We ran derived from r²SCAN and from diffusion Monte Carlo on cohesion (with LDA's fixed nodes) on Gd2S3-type scandium(III) oxide and found that its DMC cohesive energy density is 0.665 eV/Å³. We ran r²SCAN+rVV10 on CaRh2O4 in Pnma, #62 and found that its V/N is 10.7 Å^3/atom. Experiment gives it a volume of 10.48 Å³/atom (diffraction). When orthorhombic MgSiN2 in Pna21 is calculated with an optimally tuned hybrid, the calculated E_gap is 6.39 eV. In experiments on it, the band gap is 5.6 eV (wurtzite-type superstructure, orthorhombic, powder, X-ray absorption and emission spectroscopy). When Ti5S8 in C2/m is calculated with r2SCAN (remark: the magnetic order is undecided), the largest local moment is 0.20 Bohr magnetons, the magnetization is 0.00 T, the absolute spin polarisation at the Fermi level is 0.00 % and the ferromagnetic stabilization energy relative to the lowest competing magnetic order is -2 meV per magnetic atom. We ran r2SCAN on Ti3MoN4 in Pm-3m, #221 and found that its V/N is 9.6 Å^3/atom. When LiSnSe2 in Cm, #8 is calculated with r²SCAN+rVV10, the rigidity modulus is 12 GPa and the elastic modulus (E) is 32 GPa. We ran r²SCAN+U on MgCo2Mn2O8 in Imm2 and found that its bulk modulus B0 is 160 GPa. We ran r2SCAN on the (114) surface of Be2SnGeP4 in I-4 (remark: may be polar) and found that its surface energy per unit area is 1.15 J/m^2. We ran r2SCAN on Hf5B6 in Cmmm, #65 and found that its heat of formation is -0.87 eV atom⁻¹. When Rb3Ca2Cl7 in I4/mmm, #139 is calculated with r2SCAN, the bulk modulus B0 is 22 GPa. We ran r²SCAN+rVV10 on RbAlBr6 in P1 and found that its bulk modulus B0 is 10 GPa. We ran GW (G0W0@r²SCAN) on Na2AuBi in Cmcm, #63 (start: r²SCAN) and found that its calculated E_gap is 0.83 eV. When AgAsO2 in P21, #4 is calculated with r2SCAN, the rigidity modulus is 10.2 GPa and the elastic modulus (E) is 28.7 GPa. We ran r²SCAN+rVV10 on Tl2TeBr4 in I4/mmm, #139 and found that its magnetization M is 0.00 μ_B/atom. When bixbyite indium sesquioxide in Ia-3, #206 is calculated with r2SCAN, the V/N is 13.1 Å^3/atom. In the lab, it shows a volume of 12.94 Å³/atom (diffraction). When Sr2FeAlO6 in Fm-3m, #225 is calculated with r²SCAN+U, the rigidity modulus is 113 GPa and the elastic modulus (E) is 276 GPa.